Simulation summary

At the r²SCAN level, CoSnF₆ (No. 148) shows a density of 4.54 g/cm³, an energy above competing phases of -71 meV/atom and a cohesive energy of 4.21 eV/atom.

According to r²SCAN, Li₃AuC₄ (No. 166) has a net moment of 0.00 μB per atom.

At the r²SCAN level, MnFe3O8 (C2/m) shows a net moment of 0.00 μB per atom.

According to r²SCAN, RaBiO₃ (No. 225) has a net moment of 0.00 μB per atom.

According to r²SCAN, Mn₂FeCo₂ (No. 139) has a largest atomic moment of 3.37 μB, a magnetisation of 0.00 T, a size of the spin polarisation at Fermi level of 0.0 % and a lead of parallel spins over the best other order of -92.1 meV per magnetic atom.

At the r²SCAN level, MgWOs₂ (No. 225) shows a volume of 14.8 Å³ per atom.

At the r²SCAN level, scheelite-type EuAsO₄ shows a density of 6.60 g/cm³, an energy above competing phases of -210 meV/atom and a cohesive energy of 5.04 eV/atom.

At the r²SCAN+U level, Li₅VF₈ (No. 65) shows an energy of formation of -3.15 eV per atom.

At the r²SCAN+rVV10 level, Nb2CS2 (R-3m) shows a density of 5.47 g/cm³, a cohesive energy of 6.50 eV/atom and a states at Fermi level of 0.16 per eV per atom.

At the r²SCAN+rVV10 level, Cs2AgPS4 (P21/m) shows a net moment of 0.00 μB per atom.

At the r²SCAN level, Ba₃Al₂Ge₃ (No. 43) shows an energy of formation of -0.55 eV per atom.

According to r²SCAN, GaHfS₃ (No. 156) has an electronic permittivity by r2SCAN of 6.85.

At the r²SCAN level, Pd₂CuGa (No. 225) shows a density of 10.49 g/cm³, a cohesive energy of 4.21 eV/atom and a states at Fermi level of 0.40 per eV per atom.

At the r²SCAN+D4 level, (N2S3)(AsF6)2 (C2) shows a density of 3.04 g/cm³ and an energy above competing phases of 104 meV/atom.

According to r²SCAN, Ta11Mo2Ni6 (Cmmm) has an energy of formation of -0.16 eV per atom.

According to r²SCAN, BaLa₂Mn₄Si₄ (No. 139) has a net moment of 0.00 μB per atom.

According to r²SCAN+rVV10, Ba₂IrO₄ (No. 139) (remark: the magnetic order is undecided) has a largest atomic moment of 0.37 μB, a magnetisation of 0.09 T, a size of the spin polarisation at Fermi level of 27 % and a lead of parallel spins over the best other order of 0.0 meV per magnetic atom. Experiment gives Ba2IrO4 (I4/mmm) an ordered moment of 0.34 μB (for Ir, muon spin rotation).

At the r²SCAN+U level, CaCo₄O₅ (No. 4) shows a density of 4.61 g/cm³ and an energy above competing phases of 37 meV/atom.

At the HSE level, KCr₂F₆ (No. 8) shows a band gap by HSE06 of 1.54 eV.

According to r²SCAN+rVV10, NaMnSe2 (Pm) has a largest atomic moment of 4.07 μB and a magnetisation of 0.00 T.

At the r²SCAN level, KCaP (No. 187) (nonmagnetic calculation) shows a volume of 34.3 Å³ per atom.

According to r²SCAN, LiNd (No. 221) (remark: 4f moments left out; the magnetic order is undecided) has a net moment of 0.26 μB per atom.

At the r²SCAN+rVV10 level, KC₉ (No. 12) shows a net moment of 0.00 μB per atom.

According to r²SCAN+rVV10, CdTeO₃ (No. 62) has a volume of 14.1 Å³ per atom.